crystal & symmetry & system & theory & result & expt. \\
\hline
boron monophosphide & R-3m & - & PET-OMat-S (machine-learned potential) & direction-averaged lattice contribution to the thermal conductivity at 300 K 352.8 W m⁻¹ K⁻¹; lattice contribution to the thermal conductivity normal to the c axis at 300 K 377.0 W m⁻¹ K⁻¹; c-axis phonon thermal conductivity κ_ph at T = 300 K 304.4 W m⁻¹ K⁻¹; Tr(κ_L)/3 at 300 K with zero isotopic mass variance 386.2 W m⁻¹ K⁻¹ & BP (F-43m): thermal conductivity 490 W/(m K), thermal conductivity 540 W/(m K), thermal conductivity 350 W/(m K) (300 K) \\
LiO & C2/m & -1.2% uniaxial strain along [010] & PET-OMat-S+D3(BJ) (machine-learned potential) & direction-averaged lattice contribution to the thermal conductivity at 300 K 15.36 W m⁻¹ K⁻¹; Tr(κ_L)/3 at 300 K with zero isotopic mass variance 15.51 W m⁻¹ K⁻¹ & - \\